Simulation summary

crystal, symmetry, case, functional, remark, result, observed
cadmium zinc oxide CdZn2O3, No. 8, -, PBE, -, mean interatomic distance between zinc and its 4 nearest neighbouring atoms 2.021 Å, -
ordered Cd0.5Zn0.5AlGaO4, No. 44, -, PBEsol+U, -, effective mass of electrons 0.27 m0, -
perovskite potassium zinc trifluoride, -, -, HSE06, -, calculated electronic band gap 6.25 eV, -
Cd3SSe2, No. 119, -, PBE, -, V/N 28.5 Å³ per atom, -
4H-Ge, P63/mmc, "(0001) surface, 13.4 Å film, hydrogen-capped", HSEsol, -, valence band maximum below the vacuum level 4.75 eV, -
gold indium telluride AuInTe2, No. 156, "(11-20) facet, film 4.5 angstroms in thickness", MACE-MPA-0 (machine-learned potential), -, E_surf 0.15 J/m2, -
pyrite-type SnO2, Pa-3, "(001) surface, 7.7 Å film", PBEsol, -, E_surf 1.63 J/m2, -
intermetallic MnCuCdAl, No. 99, "(110) facet, film 6.0 angstroms in thickness", LDA, -, electronic density of states near the Fermi level (within about 0.2 eV) 0.693 states/eV per atom; electron spin polarization in an energy window around E_F -35.55 %; largest atomic spin magnetic moment 3.772 μB, -
YScInN3, I4mm, "(110) surface, 7.1 Å film", PBE, -, nearest-neighbor distance averaged over all atoms 2.254 Å; film thickness measured between the outermost atomic centers 4.821 Å; closest atom–atom distance 2.161 Å, -
ordered In0.2Ga0.4Al0.4Sb0.8As0.2, No. 8, -, SevenNet-l3i5 (machine-learned potential), -, V/N 29.9 Å³ per atom, -
yttrium lutetium oxide YLuO3, No. 156, "(11-20) facet, film 5.5 angstroms in thickness", r²SCAN, -, calculated electronic band gap 2.57 eV, -
VWSi2C4, No. 156, "neutral C-site vacancy (v_C) (next to 3 Si and 1 V), 32-atom supercell", PBE, -, electronic density of states near the Fermi level (within about 0.4 eV) 0.481 states/eV per atom, -
rock-salt ZnO, Fm-3m, -, PBE, -, V/N 10.1 Å³ per atom, "ZnO (P63mc): volume = 11.90 Å³/atom (293 K, diffraction)"
magnesium manganese telluride MgMnTe2, No. 115, "Mn-site Fe (Fe_Mn), on 1 of 8 sublattice sites", PBE, -, lattice constant a 4.507 Å; unit-cell parameter c 6.389 Å; average nearest-neighbor distance at the 4-coordinate dopant site 2.658 Å; atomic volume change ΔΩ/Ω_0 -0.629 %, -
ordered Zn0.75Cd0.25Te0.25Se0.5S0.25, No. 8, -, Stillinger-Weber (force field), -, bulk modulus B 69 GPa, -
SiGe5P6, -, free-standing 2D crystal, PBE, -, valence band maximum below the vacuum level 5.72 eV, -
rock-salt rubidium hydride, No. 225, -, PBEsol, -, lattice constant a 5.927 Å; density 2.759 g/cm³; nearest-neighbor distance averaged over all atoms 2.964 Å; mean interatomic distance between rubidium and its 6 nearest neighbouring atoms 2.964 Å, "a = 6.037 Å (X-ray diffraction), density = 2.65 g/cm³ (B1)"
Ga2AlAs2Sb, No. 8, -, LDA, doubtful: the gap is so narrow that the bands may be inverted, hole eff. mass (directional harmonic avg.) 0.045 m0, -
ThCr2Si2-type BaZn2As2, -, -, r²SCAN, -, electronic density of states near the Fermi level (within about 0.4 eV) 0.036 states/eV per atom, -
cobalt nickel silicide CoNiSi4, No. 166, -, r²SCAN, -, electronic density of states near the Fermi level (within about 0.4 eV) 0.172 states/eV per atom, -
kotoite-type Mg3B2O6, -, "Mg-site Cu (Cu_Mg) (site 2 of 2), on 1 of 12 sublattice sites", vdW-DF, doubtful: it includes the strain energy of another functional's geometry, substitution energy E_sub 5.31 eV, -
TaMo3Se5S3, -, free-standing 2D crystal, r²SCAN, doubtful, electronic density of states near the Fermi level (within about 0.4 eV) 0.350 states/eV per atom, -
B2 YRh, Pm-3m, "(110) surface, 14.4 Å film", rev-vdW-DF2, -, vacuum work function 3.83 eV, -
ordered Sn0.5Ge0.25Si0.25, No. 42, -, PET-OMat-S (machine-learned potential), -, V/N 23.3 Å³ per atom, -
bcc elemental tantalum, -, -, PET-MAD-S 1.6 (machine-learned potential), -, isotropic shear modulus μ (Hill approximation) 35.75 GPa; polycrystalline Young's modulus (Hill) 98.62 GPa; elastic stiffness c11 166.5 GPa; elastic stiffness c12 121.1 GPa; elastic stiffness c44 48.48 GPa; Poisson's ratio (Voigt–Reuss–Hill average) 0.379, "shear modulus = 69.2 GPa (bcc), Young's modulus = 186 GPa (wire), C11 = 266 GPa (bcc, 298 K), C12 = 161 GPa (single crystal, 300 K), C44 = 82 GPa (single crystal, 300 K), Poisson's ratio = 0.35 (bcc, soft annealed)"
ordered Al0.5Ga0.5P, No. 115, "neutral Al-on-Ga antisite defect (Al_Ga) (site 1 of 2), vs. pure elements, 24 atoms/cell", PET-OMat-S (machine-learned potential), -, defect formation enthalpy ΔH_f -0.41 eV, -
intermetallic CoCuSn2, No. 164, -, PBEsol, -, bulk modulus B 116 GPa, -
ordered Mg0.25Cd0.25Zn0.5O, No. 6, -, LDA, -, formation enthalpy -1.76 eV/atom, -
ordered Ga0.5Al0.5As, No. 1, -, MS2, -, calculated largest spacing between adjacent energy levels near the Fermi level 1.220 eV; calculated HOMO-LUMO gap 1.220 eV, -
alpha-quartz GeO2, P3221, "neutral Ge vacancy, 27-atom cell", PBEsol, -, calculated largest spacing between adjacent energy levels near the Fermi level 1.634 eV; calculated HOMO-LUMO gap 0.354 eV, "undoped GeO2 (hexagonal, quartz type, P3121): band gap = 6.6 eV"
ordered In0.75Ga0.25P0.25Sb0.75, No. 38, -, vdW-DF-cx, -, "electronic density of states near the Fermi level (within about 0.4 eV) 0.126 states/eV per atom; energy of mixing ΔE_mix (reference states: Ga4PSb3 and In4PSb3, both in space group Amm2) 38.82 meV atom⁻¹", -
GeSi11, P3m1, "neutral Si-on-Ge antisite, 48-atom cell", PBE, -, calculated largest spacing between adjacent energy levels near the Fermi level 0.591 eV; calculated HOMO-LUMO gap 0.591 eV, -